DFT results

With r2SCAN meta-GGA, we obtain for Sc2HfN3 in P-3m1 a lowest ω_opt(Γ) (< 0 if imaginary) of 139.3 1/cm.
Calculations on trigonal Cd3ZnS3Te in P3m1 (biaxially strained by -1.5% in the (0001) plane) with PET-OMat-S (machine-learned potential) yield a lowest ω_opt(Γ) (< 0 if imaginary) of 25.81 1/cm.
Calculations on hexagonal WTiS2Se2 in P-6m2 (constrained to the WNbS2Se2 lattice) with HSE06+D3(BJ) yield a lowest ω_opt(Γ) (< 0 if imaginary) of 29.93 1/cm.
Calculations on orthorhombic La2Pt2Hg in Immm (constrained to the La2Pt2Zn lattice) with DFT (PBEsol) yield a lowest ω_opt(Γ) (< 0 if imaginary) of 50.41 1/cm.
With MACE-MPA-0 (machine-learned potential), we obtain for rhombohedral Al4AsSb3 in R3m (constrained to the Ga4AsSb3 lattice) a lowest ω_opt(Γ) (< 0 if imaginary) of 43.83 1/cm.
With MACE-MPA-0 (machine-learned potential), we obtain for CoAg5 in P4/mmm a lowest ω_opt(Γ) (< 0 if imaginary) of 51.20 1/cm.
Calculations on tetragonal ScNi2Al in P4/mmm with DFT (PBEsol) yield a lowest ω_opt(Γ) (< 0 if imaginary) of 158.8 1/cm.
With HISS, we obtain for tetragonal NbW3 in P4/mmm a lowest ω_opt(Γ) (< 0 if imaginary) of 136.8 1/cm.
With r2SCAN meta-GGA, we obtain for RbAgSb2S4 in C2 a lowest ω_opt(Γ) (< 0 if imaginary) of -48.35 1/cm.
With r2SCAN+rVV10, we obtain for trigonal Sn2VS3Se3 in P3m1 (at p = 1 GPa) (remark: doubtful: the run may have ended in a false, metastable or unconverged electronic or spin state) a lowest ω_opt(Γ) (< 0 if imaginary) of -204.7 1/cm.
With r2SCAN meta-GGA, we obtain for orthorhombic Mg7CdO8 in Cmmm a lowest ω_opt(Γ) (< 0 if imaginary) of 153.7 1/cm, an average lattice thermal conductivity at room temperature of 12.63 W/(m K) and a lattice thermal conductivity (κxx + κyy + κzz)/3 at room temperature with one isotope per element of 13.00 W/(m K).
Calculations on α-rhombohedral B (+0.75% [11-20] uniaxial strain) with r2SCAN meta-GGA yield a lowest ω_opt(Γ) (< 0 if imaginary) of 486.6 1/cm, an average electronic part of the relative permittivity of 9.014 and an orientationally averaged refractive index in the long-wavelength limit of 3.002. When unstrained B (beta-rhombohedral, R-3m) is measured, the electronic permittivity is 8.4 (polycrystal, short-wavelength side of the 21 um absorption band). When unstrained B (phase not stated) is measured, the refractive index is 3.2 (at 1000 nm).
With rVV10, we obtain for rhombohedral GeAs2Te4 in R-3m a lowest ω_opt(Γ) (< 0 if imaginary) of -70.14 1/cm.
Calculations on orthorhombic YPd in Cmcm with r2SCAN meta-GGA yield a lowest ω_opt(Γ) (< 0 if imaginary) of 92.40 1/cm.
Calculations on monoclinic Zr5W in C2/m (constrained to the Ta5W lattice) with PET-MAD-S 1.6 (machine-learned potential) yield a lowest ω_opt(Γ) (< 0 if imaginary) of 67.73 1/cm.
Calculations on rhombohedral CaLaAsS in R3m with DFT (PBEsol) yield a lowest ω_opt(Γ) (< 0 if imaginary) of 119.1 1/cm.
With r2SCAN meta-GGA, we obtain for tetragonal ScSi2NbO8 in I-4 a lowest ω_opt(Γ) (< 0 if imaginary) of 221.5 1/cm, an average lattice thermal conductivity at room temperature of 12.90 W/(m K), an in-plane (⊥ c) lattice thermal conductivity at room temperature of 15.02 W/(m K), a κL along the c axis at room temperature of 8.672 W/(m K) and a lattice thermal conductivity (κxx + κyy + κzz)/3 at room temperature with one isotope per element of 12.93 W/(m K).
Calculations on trigonal TlPbGaCl6 in P3 with DFT (PBEsol) yield a lowest ω_opt(Γ) (< 0 if imaginary) of 11.95 1/cm, an average electronic part of the relative permittivity of 4.147, an orientationally averaged refractive index in the long-wavelength limit of 2.036 and an extraordinary minus ordinary refractive index of -0.186.
Calculations on delafossite CuAlO2 in R-3m (+0.8% [11-20] uniaxial strain) with r2SCAN meta-GGA yield a lowest ω_opt(Γ) (< 0 if imaginary) of 157.9 1/cm, an average electronic part of the relative permittivity of 5.232 and an orientationally averaged refractive index in the long-wavelength limit of 2.287. Measurements on unstrained CuAlO2 (R-3m) find an electronic permittivity of 5.1 (single crystal, in the basal plane, fit to refractive-index dispersion from interference fringes).
Calculations on SrAg2In in F-43m with DFT-LDA yield a lowest ω_opt(Γ) (< 0 if imaginary) of 78.73 1/cm.
With GFN1-xTB (tight binding), we obtain for trigonal Zr3SSe5 in P3m1 (biaxially strained by +2% in the (0001) plane) (remark: doubtful: it relaxed to a cell whose proportions differ from the given one's by over 8%) a lowest ω_opt(Γ) (< 0 if imaginary) of 19.47 1/cm.
With rVV10, we obtain for trigonal Ti3STe5 in P3m1 (constrained to the Zr3STe5 lattice) a lowest ω_opt(Γ) (< 0 if imaginary) of 13.66 1/cm.
Calculations on orthorhombic BeCd3Se2Te2 in Pmm2 with HSE06 hybrid DFT yield a lowest ω_opt(Γ) (< 0 if imaginary) of 32.63 1/cm.
With PET-OMAD-S (machine-learned potential), we obtain for tetragonal MgCuZn in I4mm a lowest ω_opt(Γ) (< 0 if imaginary) of 156.7 1/cm.